Simulation summary

Compound	Space group	Theory	Shear modulus μ [GPa]	Elastic modulus (E) [GPa]	measured
LiB6 (lithium boride)	Pm-3m	GGA-PBE	67	172	-
PbSnO3 (lead tin oxide)	R-3	r²SCAN+rVV10	28	71	-
YCCl	C2/m	r²SCAN+rVV10	19	49	-
cubic Laves phase ScIr2	-	r²SCAN	107	279	-
CaIr3B2 (calcium iridium boride)	P6/mmm	r²SCAN	141	356	-
KEu2BiO (potassium europium bismuth oxide)	P4/mmm	r²SCAN	32.4	78	-
Cs2MgGeF6	Fm-3m	r²SCAN+rVV10	33	84	-
Ni6AlSi2 (nickel aluminum silicide)	P-62m	GGA-PBE	78	206	-
AuUO4 (gold uranium oxide)	P2_1/c	r²SCAN	32	87	-
KLi2GdN2	P-3m1	r²SCAN	41.6	101	-
NiZrF6	Fm-3m	GGA-PBE	35	91	-
BaHgO2 (barium mercury oxide)	P6_3/mmc	r²SCAN+rVV10	9	24	-
Ga(SO4)F	P1	r²SCAN+rVV10	24	62	-
rock-salt ScS	-	GGA-PBE	53	134	-
cubic perovskite CsCaF3	Pm-3m	r²SCAN	31	78	shear modulus = 30.6 GPa (Voigt average of measured elastic constants)
KBiTe2 (potassium bismuth telluride)	R-3m	r²SCAN+rVV10	18	44	-
half-Heusler HfCoBi	F-43m	r²SCAN	73	187	-
EuZnSn intermetallic	Imm2	r²SCAN+rVV10	36	87	-
Ag3B5O9	P2_12_12_1	r²SCAN	47	119	-
HfRuPt2 intermetallic	P4/mmm	r²SCAN	142	360	-
Tl3Ag2CuTe3 (thallium silver copper telluride)	P-62m	r²SCAN+rVV10	13.8	36.8	-
V5Ga3 intermetallic	I4/mcm	GGA-PBE	81	208	-
ordered Rb0.4Na1.6O	I4/mmm	GGA-PBE	21.4	54	-
Hg2SnSe4 (mercury tin selenide)	I-4	r²SCAN+rVV10	16	41	-
Cs2SiTeO6	P-31c	r²SCAN+rVV10	23.3	57.3	-
EuNi2P2 (europium nickel phosphide)	I4/mmm	r²SCAN	78.3	192	-
RbLaTa2O7	P4/mmm	r²SCAN+rVV10	36	94	-
CsCl-type HfRh	-	GGA-PBE	24	70	-
BaTl2 intermetallic	P6_3/mmc	r²SCAN	20	50	-
GdYB4C4	P4/m	r²SCAN	131	317	-
O1-LiTiS2	-	r²SCAN	48	113	-
GdIr3B2 (gadolinium iridium boride)	P6/mmm	r²SCAN	139	354	-